Computed values

Q: What does PBE+D3(BJ) give for Ag1 Au1 H5 Li3 in Imm2, #44 (remark: doubtful)?
A: The hole mass (harmonic mean over directions) is 0.816 m_e.

Q: What does PET-OMAD-S (machine-learned potential) give for Hf2 Mo3 N6 W1 in P3m1, #156?
A: The volume is 10 Å³/atom.

Task: estimate the rev-vdW-DF2 result for Mo1 Te4 W1 in P-6m2, #187 (+3% biaxial strain in the (0001) plane).
Answer: lattice constant a 3.641 Å, lattice constant c 13.88 Å, density 8.233 g/cm³, mean distance to the nearest neighbour 2.755 Å, shortest distance from W to its first shell of neighbours 2.756 Å and longest distance from W to its first shell of neighbours 2.756 Å

Q: What does SevenNet-l3i5 (machine-learned potential) give for a 2D form of Ge2 S1 Se1 (-1% biaxial strain in its plane)?
A: The energy relative to the unstrained cell is 1.048 meV/atom and the mean in-plane stress, positive in tension is -0.426 N/m.

As measured, InSb (F-43m) has a Poisson's ratio of 0.298 (isotropic average of measured elastic constants), a Knoop hardness of 2.16 GPa, a longitudinal speed of sound of 3.59 km/s (293 K), a transverse speed of sound of 1.91 km/s (293 K) and a Debye temperature of 203 K.
Task: estimate the r²SCAN result for wurtzite indium antimonide.
Answer: elastic constant C44 17.24 GPa, Poisson's ratio (Hill average) 0.280, Vickers hardness (empirical estimate) 3.236 GPa, longitudinal speed of sound in a polycrystal 3.547 km/s, transverse speed of sound in a polycrystal 1.961 km/s and elastic Debye temperature 198.4 K

Task: estimate the WC result for In2GaAlP4 in Cm (remark: doubtful: it includes the strain energy of another functional's geometry).
Answer: formation energy -0.3 eV/atom

Task: estimate the GGA-PBEsol result for Cs6CuAgO2 in P-6m2 (-1% biaxial strain in the (0001) plane).
Answer: mean electron effective mass 0.53 m_e

Task: estimate the r2SCAN+rVV10 result for AgCu3O2 in R-3m.
Answer: formation energy -0.4 eV/atom

Task: estimate the HSE06@PBE result for Ge3 N8 Sn3 in Imm2, #44.
Answer: theoretical band gap 1.3 eV

Q: What does LDA give for GaAlN2 in P3m1?
A: The theoretical smallest direct gap is 2.611 eV.

Q: What does GGA-PBE give for AuCuSn8 in C222 (+1% uniaxial strain along [010])?
A: The density of states within about 0.2 eV of the Fermi level is 0.459 states/eV per atom.

Q: What does PET-OMat-S (machine-learned potential) give for Co2 Ge1 Si1 in P2₁, #4?
A: The volume is 12 Å³/atom.

Task: estimate the PW91 result for hexagonal titanium diboride (at 16 GPa).
Answer: density of states within about 0.2 eV of the Fermi level 0.119 states/eV per atom

Task: estimate the PET-OMat-S (machine-learned potential) result for Cu6 Fe1 Ge1 S8 in F-43m, #216 (-2.4% biaxial strain in the (001) plane).
Answer: volume 18 Å³/atom

Task: estimate the GGA-PBEsol result for Mo1 Si6 W2 in C222, #21 (-0.5% uniaxial strain along [001]).
Answer: lattice constant a 4.586 Å, lattice constant b 7.952 Å, lattice constant c 6.564 Å, density 8.771 g/cm³, mean distance to the nearest neighbour 2.549 Å and shortest distance from Si to its first shell of neighbours 2.542 Å

Q: What does GGA-PBEsol give for cubic cesium lead fluoride in Pm-3m, #221 (+0.5% uniaxial strain along [001])?
A: The energy relative to the unstrained cell is 0.012 meV/atom and the uniaxial stress, positive in tension is 0.421 GPa.